First-principles data

With HSE06, we obtain for ordered PbSe0.8Te0.2 in C2/m (+0.75% uniaxial strain parallel to [001]) a mean atomic volume of 30.4 Å3/atom.
With r²SCAN-L, we obtain for MgScCu2 in Fm-3m a mean atomic volume of 16.0 Å3/atom.
Calculations on BaRh2Cu3 in P6/mmm with HSE06 yield a mean atomic volume of 16.8 Å3/atom.
Calculations on Cu2InGa in P4/mmm with optPBE-vdW yield a mean atomic volume of 16.5 Å3/atom.
Calculations on RbLaIn2Cl6 in R3 with HSE06 yield a mean atomic volume of 37.9 Å3/atom.
With PBEsol, we obtain for ordered Mg0.8Cd0.2Te in I-4m2 a mean atomic volume of 33.6 Å3/atom.
Experiment gives unstrained Sn (Fd-3m) a volume of 34.19 Å³/atom (diffraction). Calculations on alpha-Sn in Fd-3m ((110) biaxial strain, ε = +0.5%) with HSE06 yield a mean atomic volume of 35.5 Å3/atom.
With PBEsol, we obtain for NaAgF2 in P2_1/m (-1% uniaxial strain parallel to [100]) a mean atomic volume of 13.3 Å3/atom.
With rev-vdW-DF2, we obtain for LiScS2 in P-3m1 a mean atomic volume of 17.8 Å3/atom.
Calculations on Sr2YScNi4Zn2 in C222 with PET-OMat-S (machine-learned potential) yield a mean atomic volume of 20.1 Å3/atom.
With r²SCAN+rVV10, we obtain for Ag3CoAl4 in P4/mmm a mean atomic volume of 14.9 Å3/atom.
Calculations on LiAl2NbO6 in R3 with SevenNet-0+D3(BJ) (machine-learned potential) yield a mean atomic volume of 9.5 Å3/atom.
With AM05, we obtain for ScY2LuO6 in P3m1 a mean atomic volume of 12.5 Å3/atom.
With r2SCAN, we obtain for ordered Hg0.2Cd0.8S0.2Te0.8 in R3m a mean atomic volume of 33.2 Å3/atom.
With PBEsol, we obtain for Zr2TiCu in P4_2/mmc a mean atomic volume of 17.9 Å3/atom.
With r2SCAN, we obtain for Ag2HgZrS2TeSe in P1 a mean atomic volume of 27.6 Å3/atom.
Calculations on MgBeGe2P4 in I-4 ((110) biaxial strain, ε = +2%) with PET-OMAD-S (machine-learned potential) yield a mean atomic volume of 20.1 Å3/atom.
With PET-OMat-S (machine-learned potential), we obtain for ordered GaP0.2As0.4Sb0.4 in Imm2 a mean atomic volume of 25.6 Å3/atom.
With HISS+SOC, we obtain for NaAg4Cl5 in I4/mmm (+0.75% uniaxial strain parallel to [001]) a mean atomic volume of 21.9 Å3/atom.
Calculations on HfTiIr2Cu2Ga2 in P-4m2 with SG4 yield a mean atomic volume of 14.4 Å3/atom.
In the lab, HgAs2O6 (P-31m) shows a volume of 11.28 Å³/atom (293 K, diffraction). Calculations on HgAs2O6 in P-31m with LDA yield a mean atomic volume of 11.4 Å3/atom.
Calculations on Fe2CoIr6 in P-31m with HSE06 (remark: doubtful) yield a mean atomic volume of 13.6 Å3/atom.
Calculations on TiRu3 in P63/mmc with PBEsol yield a mean atomic volume of 13.8 Å3/atom.
With SCAN+rVV10, we obtain for Fr2CsBiH2F4 in I4/mmm a mean atomic volume of 25.0 Å3/atom.
With HSE12s, we obtain for CaMg in Pm-3m a mean atomic volume of 32.0 Å3/atom.
Calculations on La2AlSn in Amm2 with r2SCAN yield a mean atomic volume of 31.1 Å3/atom.
With PET-MAD-S 1.6 (machine-learned potential), we obtain for CaMg2Al2N4 in Cm a mean atomic volume of 12.0 Å3/atom.
Calculations on Au3CoNi2O6 in C2/m with r²SCAN+rVV10 (remark: not the ground state) yield a mean atomic volume of 11.1 Å3/atom.
When unstrained WO2 (P21/c) is measured, the volume is 11.09 Å³/atom (diffraction). Calculations on WO2 in Fm-3m (+0.5% biaxial strain in the (001) plane) with PET-MAD-S 1.6 (machine-learned potential) yield a mean atomic volume of 9.7 Å3/atom.
Calculations on Zr2Ta2Pt in I4/mmm with PBEsol yield a mean atomic volume of 18.5 Å3/atom.
Calculations on ordered ZrSSe0.5Te0.5 in P3m1 with rev-vdW-DF2 yield a mean atomic volume of 25.3 Å3/atom.
With HISS, we obtain for YSc3In2N6 in P3m1 ((10-10) biaxial strain, ε = +4.5%) a mean atomic volume of 12.9 Å3/atom.